Relaxed structures from a DFT study of interstitial K in ZnS (F-43m)

They can include metastable forms and reference structures, such as a clean host or a free molecule. Learned potentials proposed many of the starting structures, and made any amorphous part.

A periodic cell (KS27Zn27, charge +1), relaxed in r2SCAN:
55
Lattice="-8.0852 0 8.0852 0 8.0852 8.0852 -8.0852 8.0852 0" pbc="T T T"
Zn -0.03 2.663 2.666
Zn -2.708 5.378 2.688
Zn -5.412 8.06 2.671
S -4.053 4.028 4.033
S -6.739 6.717 4.029
S -9.449 9.421 4.03
Zn -8.097 8.07 5.314
Zn -2.709 2.692 5.375
Zn -5.395 5.379 5.377
Zn -0.031 5.398 5.399
Zn -2.69 8.062 5.391
Zn -10.66 5.585 5.547
Zn -5.565 10.602 5.55
S -6.74 4.02 6.719
S -4.045 6.716 6.72
S -12.14 9.423 6.72
S -9.446 12.113 6.722
S -9.35 6.808 6.822
S -6.835 9.321 6.811
Zn -5.414 2.667 8.057
Zn -8.099 5.301 8.07
Zn -2.684 5.4 8.052
Zn -10.857 8.074 8.075
Zn -5.336 8.071 8.07
Zn -0.011 8.079 8.074
Zn -8.094 10.823 8.07
Zn -2.693 10.755 8.09
Zn -5.422 13.484 8.1
S -6.845 6.808 9.322
S -9.357 9.325 9.331
S -12.132 12.114 9.344
S -9.451 4.02 9.428
S -12.14 6.715 9.429
S -14.832 9.415 9.421
S -4.053 9.421 9.427
S -6.745 12.112 9.426
S -9.441 14.811 9.421
Zn -5.584 5.552 10.615
Zn -10.597 10.643 10.581
Zn -2.688 8.098 10.75
Zn -8.099 8.074 10.827
Zn -5.396 10.777 10.773
Zn -8.071 13.486 10.75
S -9.447 6.716 12.119
S -12.133 9.348 12.114
S -6.746 9.424 12.115
S -14.908 12.107 12.123
K -12.136 12.113 12.113
S -9.37 12.12 12.111
S -12.148 14.887 12.116
Zn -5.428 8.105 13.485
Zn -8.081 10.757 13.475
S -9.442 9.419 14.813
S -14.835 14.809 14.816
S -12.147 12.114 14.887

A periodic cell (KS27Zn27, charge +1), relaxed in r2SCAN with forces of up to 0.13 eV/Å left:
55
Lattice="-8.0852 0 8.0852 0 8.0852 8.0852 -8.0852 8.0852 0" pbc="T T T"
Zn -2.675 5.318 2.69
Zn -5.546 7.76 2.803
S -4.037 3.985 4.019
S -9.397 9.382 4.004
S -6.826 6.558 4.131
Zn -2.617 2.733 5.279
Zn -8.033 8.078 5.339
Zn -5.319 5.323 5.39
Zn -2.663 8.023 5.37
S -9.334 6.62 6.647
S -12.085 9.465 6.576
S -6.815 4.054 6.653
S -4.016 6.681 6.721
S -6.697 9.382 6.703
S -9.384 12.105 6.692
Zn -10.192 8.438 7.518
Zn -5.524 2.819 7.969
Zn -7.974 10.817 8.008
Zn -10.739 13.438 8.046
Zn -8.072 16.105 8.047
Zn -8.072 5.351 8.143
Zn -5.351 8.049 8.06
Zn -2.675 10.74 8.065
Zn -5.39 13.4 8.067
K -12.028 9.19 9.345
S -9.414 3.982 9.422
S -6.696 6.694 9.406
S -14.845 9.354 9.424
S -4.019 9.388 9.412
S -9.267 9.476 9.398
S -12.108 12.104 9.411
S -6.717 12.073 9.428
S -9.415 14.764 9.409
S -12.202 6.514 9.503
Zn -8.095 13.403 10.715
Zn -10.754 16.135 10.743
Zn -8.037 8.02 10.757
Zn -16.145 10.746 10.756
Zn -5.37 10.729 10.757
Zn -13.467 13.444 10.77
Zn -10.713 10.92 10.955
S -9.41 6.693 12.085
S -12.131 9.355 12.146
S -6.713 9.374 12.106
S -14.795 12.08 12.1
S -12.1 14.78 12.086
S -9.361 12.139 12.21
Zn -16.128 13.466 13.429
Zn -13.458 16.099 13.428
Zn -13.454 10.749 13.452
Zn -8.079 10.656 13.463
Zn -10.837 13.446 13.472
S -9.426 9.363 14.814
S -12.115 12.068 14.808
S -14.782 14.775 14.802

A periodic cell (KS64Zn64, charge +1), relaxed in r2SCAN:
129
Lattice="-10.7802 0 10.7802 0 10.7802 10.7802 -10.7802 10.7802 0" pbc="T T T"
Zn -0.01 0.009 0.009
Zn -2.69 2.691 0.005
Zn -5.368 5.369 0.038
Zn -8.114 8.113 0.045
Zn -2.688 0.009 2.688
Zn -5.379 2.696 2.695
Zn -0.005 2.69 2.689
Zn -8.085 5.391 2.7
Zn -2.697 5.377 2.696
Zn -10.779 8.096 2.696
Zn -5.392 8.084 2.701
Zn -8.096 10.78 2.699
S -4.045 4.04 4.044
S -6.737 6.734 4.042
S -9.43 9.428 4.045
S -12.126 12.126 4.044
Zn -5.366 0.044 5.364
Zn -8.086 2.702 5.391
Zn -2.696 2.696 5.379
Zn -10.775 5.392 5.39
Zn -5.391 5.391 5.391
Zn -0.039 5.365 5.367
Zn -13.43 8.114 5.364
Zn -8.084 8.084 5.391
Zn -2.701 8.084 5.391
Zn -10.777 10.779 5.379
Zn -5.391 10.775 5.391
Zn -8.104 13.438 5.371
S -6.738 4.039 6.737
S -9.433 6.735 6.738
S -4.041 6.734 6.738
S -12.116 9.438 6.737
S -6.737 9.43 6.737
S -14.816 12.136 6.738
S -9.437 12.114 6.737
S -12.138 14.813 6.737
Zn -8.117 0.048 8.115
Zn -10.781 2.698 8.095
Zn -5.391 2.702 8.085
Zn -13.439 5.371 8.104
Zn -8.084 5.391 8.084
Zn -2.7 5.391 8.084
Zn -10.774 8.085 8.084
Zn -5.391 8.084 8.084
Zn -0.044 8.112 8.113
Zn -13.433 10.822 8.055
Zn -8.083 10.775 8.084
Zn -2.698 10.78 8.096
Zn -10.821 13.431 8.052
Zn -5.367 13.438 8.105
Zn -16.012 8.293 8.267
Zn -8.264 15.987 8.273
S -9.431 4.041 9.43
S -12.117 6.734 9.437
S -6.737 6.734 9.433
S -9.43 9.428 9.431
S -4.044 9.428 9.43
S -17.52 12.139 9.442
S -12.127 12.125 9.442
S -6.735 12.115 9.438
S -14.823 14.821 9.432
S -12.139 17.516 9.441
S -14.71 9.536 9.544
S -9.541 14.709 9.543
Zn -8.097 2.699 10.782
Zn -10.78 5.378 10.778
Zn -5.39 5.391 10.774
Zn -13.431 8.049 10.825
Zn -8.084 8.084 10.774
Zn -2.697 8.096 10.779
Zn -16.201 10.821 10.821
Zn -10.774 10.773 10.772
Zn -5.378 10.779 10.777
Zn -8.053 13.431 10.822
Zn -13.48 13.481 10.775
Zn -10.822 16.2 10.821
S -12.127 4.04 12.128
S -14.817 6.734 12.139
S -9.438 6.734 12.116
S -17.519 9.438 12.14
S -12.127 9.44 12.129
S -6.736 9.438 12.115
S -20.212 12.126 12.129
S -14.814 12.124 12.126
S -9.443 12.123 12.128
S -4.043 12.126 12.126
S -17.517 14.816 12.118
S -12.128 14.813 12.128
S -6.737 14.814 12.138
S -14.816 17.516 12.118
S -9.44 17.516 12.138
S -12.129 20.209 12.129
Zn -8.106 5.368 13.437
Zn -10.823 8.049 13.432
Zn -5.363 8.115 13.432
Zn -8.054 10.821 13.432
Zn -16.203 13.432 13.432
Zn -13.435 16.199 13.435
Zn -13.483 10.774 13.481
Zn -10.774 13.482 13.48
S -9.543 9.538 14.712
S -14.717 14.709 14.715
S -17.516 17.522 14.729
S -12.139 6.732 14.817
S -14.824 9.428 14.825
S -17.518 12.115 14.818
S -12.128 12.125 14.812
S -6.738 12.136 14.816
S -20.215 14.816 14.82
S -9.432 14.822 14.823
S -12.116 17.517 14.815
S -14.817 20.219 14.818
Zn -8.281 8.273 16.009
Zn -15.973 16.02 15.973
Zn -10.824 10.821 16.198
Zn -13.434 13.434 16.201
S -12.139 9.438 17.518
S -14.816 12.115 17.518
S -9.441 12.137 17.518
S -17.516 14.732 17.518
S -12.118 14.815 17.517
S -20.306 17.515 17.525
K -17.517 17.515 17.518
S -14.73 17.524 17.515
S -17.523 20.307 17.519
S -12.129 12.126 20.212
S -14.819 14.819 20.216
S -20.221 20.218 20.221
S -17.522 17.519 20.305

A periodic cell (KS27Zn27, charge +1), relaxed in HSE06:
55
Lattice="-8.0852 0 8.0852 0 8.0852 8.0852 -8.0852 8.0852 0" pbc="T T T"
Zn -0.03 2.663 2.666
Zn -2.708 5.378 2.688
Zn -5.412 8.06 2.671
S -4.053 4.028 4.033
S -6.739 6.717 4.029
S -9.449 9.421 4.03
Zn -8.097 8.07 5.314
Zn -2.709 2.692 5.375
Zn -5.395 5.379 5.377
Zn -0.031 5.398 5.399
Zn -2.69 8.062 5.391
Zn -10.66 5.585 5.547
Zn -5.565 10.602 5.55
S -6.74 4.02 6.719
S -4.045 6.716 6.72
S -12.14 9.423 6.72
S -9.446 12.113 6.722
S -9.35 6.808 6.822
S -6.835 9.321 6.811
Zn -5.414 2.667 8.057
Zn -8.099 5.301 8.07
Zn -2.684 5.4 8.052
Zn -10.857 8.074 8.075
Zn -5.336 8.071 8.07
Zn -0.011 8.079 8.074
Zn -8.094 10.823 8.07
Zn -2.693 10.755 8.09
Zn -5.422 13.484 8.1
S -6.845 6.808 9.322
S -9.357 9.325 9.331
S -12.132 12.114 9.344
S -9.451 4.02 9.428
S -12.14 6.715 9.429
S -14.832 9.415 9.421
S -4.053 9.421 9.427
S -6.745 12.112 9.426
S -9.441 14.811 9.421
Zn -5.584 5.552 10.615
Zn -10.597 10.643 10.581
Zn -2.688 8.098 10.75
Zn -8.099 8.074 10.827
Zn -5.396 10.777 10.773
Zn -8.071 13.486 10.75
S -9.447 6.716 12.119
S -12.133 9.348 12.114
S -6.746 9.424 12.115
S -14.908 12.107 12.123
K -12.136 12.113 12.113
S -9.37 12.12 12.111
S -12.148 14.887 12.116
Zn -5.428 8.105 13.485
Zn -8.081 10.757 13.475
S -9.442 9.419 14.813
S -14.835 14.809 14.816
S -12.147 12.114 14.887

A periodic cell (KS27Zn27, net moment 1 μB), relaxed in HSE06:
55
Lattice="-8.0852 0 8.0852 0 8.0852 8.0852 -8.0852 8.0852 0" pbc="T T T"
Zn -2.644 2.597 0.048
Zn -5.409 5.397 0.018
Zn -8.037 8.048 0.02
Zn -0.074 2.685 2.619
Zn -5.399 2.704 2.696
Zn -5.399 8.049 2.671
S -4.044 4.053 4.011
S -6.745 6.712 4.022
S -9.462 9.43 4
Zn -8.039 8.151 5.305
Zn -2.705 2.708 5.356
Zn -5.396 5.372 5.37
Zn -0.075 5.442 5.38
Zn -10.689 5.523 5.457
Zn -2.634 8.007 5.458
Zn -4.492 9.915 6.247
S -6.755 9.528 6.629
S -6.761 4.037 6.715
S -4.061 6.675 6.746
S -9.38 6.848 6.708
S -12.161 9.448 6.694
S -9.467 12.142 6.715
Zn -8.146 5.374 8.022
Zn -10.829 8.108 8.037
Zn -5.404 8.145 8.002
Zn -8.047 10.85 8.004
Zn -5.419 2.695 8.067
Zn -10.798 13.45 8.097
S -6.878 6.901 9.239
S -9.383 9.435 9.292
S -9.47 4.048 9.369
S -12.128 6.745 9.396
S -14.818 9.423 9.442
S -12.179 12.135 9.433
S -6.751 12.128 9.437
S -9.446 14.805 9.428
S -4.073 9.401 9.472
Zn -5.626 5.615 10.551
Zn -10.681 10.689 10.626
Zn -10.778 5.403 10.739
Zn -8.147 8.128 10.769
Zn -8.116 13.464 10.778
Zn -10.799 16.143 10.782
S -15.197 12.425 11.806
S -11.962 9.234 12.01
S -9.466 6.764 12.089
S -6.762 9.432 12.102
S -9.486 12.11 12.116
S -12.185 14.802 12.09
K -12.655 11.879 12.34
Zn -5.426 8.086 13.455
Zn -8.099 10.777 13.456
S -9.352 9.387 14.837
S -14.823 14.793 14.808
S -11.974 12.229 14.994

A periodic cell (KS27Zn27, charge +1), relaxed in DD-RSH-CAM with forces of up to 0.15 eV/Å left:
55
Lattice="-8.0852 0 8.0852 0 8.0852 8.0852 -8.0852 8.0852 0" pbc="T T T"
Zn -0.027 2.665 2.671
Zn -2.71 5.378 2.689
Zn -5.409 8.063 2.675
S -4.052 4.027 4.03
S -6.738 6.716 4.029
S -9.453 9.421 4.03
Zn -8.095 8.072 5.313
Zn -2.71 2.692 5.374
Zn -5.395 5.376 5.374
Zn -0.028 5.394 5.396
Zn -2.692 8.062 5.387
Zn -10.655 5.575 5.545
Zn -5.564 10.604 5.546
S -6.74 4.021 6.718
S -4.047 6.717 6.717
S -12.139 9.423 6.718
S -9.448 12.114 6.721
S -9.348 6.812 6.822
S -6.834 9.321 6.815
Zn -5.411 2.67 8.058
Zn -8.099 5.302 8.071
Zn -2.689 5.397 8.054
Zn -10.856 8.074 8.075
Zn -5.334 8.071 8.073
Zn -0.012 8.081 8.074
Zn -8.093 10.825 8.07
Zn -2.694 10.757 8.086
Zn -5.421 13.479 8.093
S -6.846 6.811 9.322
S -9.353 9.324 9.331
S -9.451 4.02 9.431
S -12.142 6.715 9.428
S -14.829 9.419 9.424
S -4.052 9.426 9.427
S -12.135 12.116 9.368
S -6.743 12.113 9.428
S -9.441 14.809 9.421
Zn -5.579 5.55 10.615
Zn -10.604 10.639 10.587
Zn -2.691 8.094 10.749
Zn -8.098 8.073 10.831
Zn -5.397 10.776 10.773
Zn -8.075 13.482 10.753
S -9.446 6.715 12.121
S -12.132 9.373 12.114
S -6.746 9.426 12.117
S -14.886 12.108 12.122
K -12.138 12.114 12.115
S -9.393 12.122 12.114
S -12.146 14.867 12.117
Zn -5.426 8.1 13.482
Zn -8.085 10.76 13.473
S -9.444 9.42 14.808
S -14.836 14.81 14.814
S -12.145 12.113 14.862

A periodic cell (KS27Zn27, net moment 1 μB), relaxed in DD-RSH-CAM:
55
Lattice="-8.0852 0 8.0852 0 8.0852 8.0852 -8.0852 8.0852 0" pbc="T T T"
Zn -5.409 5.391 0.02
Zn -8.032 8.046 0.021
Zn -2.64 2.591 0.056
Zn -0.074 2.68 2.623
Zn -5.397 2.703 2.698
Zn -5.4 8.046 2.676
S -4.042 4.055 4.012
S -6.746 6.708 4.024
S -9.467 9.426 3.999
Zn -8.035 8.154 5.304
Zn -2.703 2.707 5.355
Zn -5.396 5.369 5.372
Zn -0.074 5.438 5.385
Zn -10.69 5.526 5.456
Zn -2.628 7.998 5.465
Zn -4.485 9.931 6.227
S -6.745 9.552 6.605
S -6.763 4.037 6.715
S -4.069 6.676 6.75
S -9.376 6.854 6.708
S -12.162 9.45 6.692
S -9.472 12.143 6.719
Zn -8.148 5.372 8.021
Zn -10.83 8.107 8.037
Zn -5.415 8.151 7.994
Zn -8.044 10.851 8
Zn -5.42 2.694 8.068
Zn -10.802 13.451 8.101
S -6.886 6.907 9.235
S -9.38 9.436 9.287
S -9.468 4.048 9.371
S -12.127 6.745 9.397
S -14.817 9.423 9.446
S -12.183 12.137 9.44
S -6.754 12.128 9.442
S -9.446 14.807 9.427
S -4.082 9.398 9.47
Zn -5.626 5.613 10.548
Zn -10.684 10.689 10.624
Zn -10.777 5.401 10.739
Zn -8.149 8.128 10.771
Zn -8.121 13.462 10.781
Zn -10.806 16.138 10.781
S -15.185 12.415 11.818
S -11.959 9.238 12.016
S -9.465 6.761 12.089
S -6.761 9.433 12.101
S -9.494 12.11 12.117
S -12.19 14.797 12.089
K -12.642 11.889 12.333
Zn -5.427 8.085 13.455
Zn -8.099 10.777 13.454
S -9.347 9.388 14.839
S -14.82 14.789 14.809
S -11.971 12.224 14.988
